{"compound": "Br2ClI3Li6", "space_group": "P1", "method": "DFT (PBEsol)", "static permittivity": 5.1}
{"compound": "AuY", "space_group": "Cmcm", "method": "r2SCAN+SOC", "density of states within about 0.2 eV of the Fermi level [states/eV per atom]": 0.659, "mean Fermi velocity [10⁵ m/s]": 3.554}
{"compound": "AgGe2Zr", "space_group": "P4/nmm", "method": "DFT (PBEsol)", "elastic constant C44 [GPa]": 74.02, "Poisson's ratio (Hill average)": 0.262, "longitudinal speed of sound in a polycrystal [km/s]": 5.124, "transverse speed of sound in a polycrystal [km/s]": 2.910, "elastic Debye temperature [K]": 370.7}
{"compound": "CuAgCoBr4", "space_group": "I-4", "system": "+3% uniaxial strain along [110]", "method": "PBE0", "theoretical band gap [eV]": 3.79}
{"compound": "B2 AlPd", "space_group": "Pm-3m", "method": "DFT (PBEsol)", "volume [Å³ per atom]": 14.1}
{"compound": "GeSn", "space_group": "Pmma", "method": "HSE06 hybrid DFT", "density of states within about 0.2 eV of the Fermi level [states/eV per atom]": 0.038}
{"compound": "cubic PbTiO3", "space_group": "Pm-3m", "method": "DFT-LDA", "theoretical smallest direct gap [eV]": 1.469}
{"compound": "MgPb2SSe2", "space_group": "Imm2", "system": "+1.5% strain along the [100] axis, no transverse cell relaxation", "method": "HSE06 hybrid DFT", "theoretical smallest direct gap [eV]": 1.706}
{"compound": "Nb4SnC2P", "space_group": "P-6m2", "method": "PET-MAD-S 1.6 (machine-learned potential)", "shear modulus (Hill average) [GPa]": 83.34, "Young's modulus (Hill average) [GPa]": 212.7, "elastic constant C11 [GPa]": 259.5, "elastic constant C12 [GPa]": 97.50, "elastic constant C13 [GPa]": 117.4, "elastic constant C33 [GPa]": 243.2}
{"compound": "CsFrH2Pt", "space_group": "Cmcm", "method": "PBEsol+SOC", "remark": "doubtful: it includes the strain energy of another functional's geometry", "energy of formation [eV per atom]": -0.24}
{"compound": "AgBr6Na2Y", "space_group": "R3", "method": "HSE06 hybrid DFT", "shear modulus (Hill average) [GPa]": 4.90, "Young's modulus (Hill average) [GPa]": 12.93, "elastic constant C11 [GPa]": 24.02, "elastic constant C12 [GPa]": 11.20, "elastic constant C13 [GPa]": 6.21, "elastic constant C33 [GPa]": 15.59}
{"compound": "Ti2MoAl5", "space_group": "Pmm2", "method": "DFT (PBEsol)", "bulk modulus [GPa]": 129}
{"compound": "I6Rb2Zr", "space_group": "Fm-3m", "method": "HSE06 hybrid DFT", "energy of formation [eV per atom]": -1.44}
{"compound": "Ca2S3Sr", "space_group": "P-3m1", "method": "PET-OMat-S+D3(BJ) (machine-learned potential)", "shear modulus (Hill average) [GPa]": 38.76, "Young's modulus (Hill average) [GPa]": 95.07, "elastic constant C11 [GPa]": 105.5, "elastic constant C12 [GPa]": 28.90, "elastic constant C13 [GPa]": 38.34, "elastic constant C33 [GPa]": 99.47}
{"compound": "LaMgNi2", "space_group": "R-3m", "method": "SevenNet-l3i5 (machine-learned potential)", "bulk modulus [GPa]": 58}
{"compound": "CuIr2Y2", "space_group": "Immm", "method": "PET-OMat-S (machine-learned potential)", "remark": "without LO-TO splitting", "top optical phonon [cm⁻¹]": 209}
{"compound": "Hg3Te4Zn", "space_group": "Amm2", "method": "BEEF-vdW", "remark": "without LO-TO splitting", "top optical phonon [cm⁻¹]": 153}
{"compound": "Al4Pt2Rh", "space_group": "R-3m", "method": "SevenNet-l3i5 (machine-learned potential)", "lowest optical phonon at the zone centre (negative if imaginary) [cm⁻¹]": 68.33}
{"compound": "AuNiPdSn2", "space_group": "P3m1", "system": "(10-10) biaxial strain, ε∥ = +1%, ε⊥ = 0", "method": "HSE06 hybrid DFT", "theoretical band gap [eV]": 0.00}
{"compound": "C54-titanium disilicide", "system": "(010) biaxial strain, ε∥ = +2%, ε⊥ = 0", "method": "TASK", "density of states within about 0.2 eV of the Fermi level [states/eV per atom]": 0.335}
{"compound": "Heusler NbNi2Sn", "experimental value": "volume 14.58 Å³/atom (diffraction)", "method": "DFT (PBEsol)", "volume [Å³ per atom]": 14.3}
{"compound": "S4Se2Ti3", "space_group": "C2/m", "system": "external pressure of 4 GPa", "method": "HISS", "remark": "doubtful", "theoretical smallest direct gap [eV]": 1.062}
{"compound": "AlAuCaIn", "space_group": "Cmc2_1", "method": "optB88-vdW", "remark": "doubtful: it includes the strain energy of another functional's geometry", "energy of formation [eV per atom]": -0.60}
{"compound": "MgTi2W", "space_group": "P4/mmm", "method": "HSE06 hybrid DFT", "lowest optical phonon at the zone centre (negative if imaginary) [cm⁻¹]": 149.6}